BiOF (P4/nmm): theory against experiment

Volume. Calculations give 13.78 Å³/atom with DFT (PBE) and 13.33 Å³/atom with r2SCAN meta-GGA. Experiment gives 14.57 Å³/atom (diffraction) and 14.66 Å³/atom (diffraction).

Density. Calculations give 9.8 g/cm³ with DFT (PBE) and 10.13 g/cm³ with r2SCAN meta-GGA. In the lab it is 9.1 g/cm³ (E0_1 type), 9 g/cm³ (zavaritskite, measured specific gravity) and 9.21 g/cm³ (zavaritskite, from X-ray cell).

Band gap. Calculations give 2.31 eV with DFT (PBE), 2.72 eV with r2SCAN meta-GGA and 3.27 eV with HSE06 hybrid DFT. Measurements give 3.4 eV, 3.64 eV and 3.6 eV (direct).